Hg4 Se5 Te1 Zn2 (P3m1); GGA-PBEsol; V/N 28 Å³/atom
Mo1 Pt1 Sn1 Te6 (Cm); r2SCAN meta-GGA; V/N 29 Å³/atom
Ti3Ni4 (R-3), at 6 GPa; r2SCAN meta-GGA; V/N 12 Å³/atom; vs expt.: Ti3Ni4 (R-3) at ambient pressure: volume 13.03 Å³/atom (293 K, diffraction)
Cl2 Mg2 Te1 (P-3m1); HSE06+D3(BJ); V/N 23 Å³/atom
In1 Ni3 Sn3 (Cm); PET-OMat-S (machine-learned potential); V/N 18 Å³/atom
CH<sub>5</sub>NS<sub>2</sub> (Pc), 4 GPa; rVV10; V/N 11 Å³/atom
CrMn3Ni2 (Amm2), +2.4% biaxial strain in the (001) plane; rMS-RPBEl; V/N 11 Å³/atom
Co3Ni2Cu2 (R3m), at 9 GPa; GGA-PBEsol; V/N 10 Å³/atom
Nb1 Ta1 W6 (Amm2); GGA-PBEsol (remark: doubtful: it relaxed to a cell whose proportions differ from the given one's by over 8%); V/N 16 Å³/atom
CuHg2AlSe4 (Cm); SG4; V/N 25 Å³/atom
Ba1 P1 Pt2 (I4<sub>1</sub>/amd), +3% biaxial strain parallel to (110); HSE06 hybrid DFT; V/N 27 Å³/atom
NbCo2Pt (P4/mmm); SevenNet-0 (machine-learned potential); V/N 14 Å³/atom
clinopyroxene CaFeSi<sub>2</sub>O<sub>6</sub>, spin-restricted; GGA-PBEsol; V/N 10 Å³/atom; vs expt.: CaFeSi2O6 (C2/c): volume 11.27 Å³/atom (297 K, diffraction)
Co2Cu2Ni (P-1); GGA-PBEsol; V/N 11 Å³/atom
Si3 Ti2 Zr3 (Cmcm), +0.5% biaxial strain parallel to (100); r2SCAN meta-GGA; V/N 18 Å³/atom
Ni12 Pt1 Sn3 (P4/mmm); MACE-MPA-0 (machine-learned potential); V/N 13 Å³/atom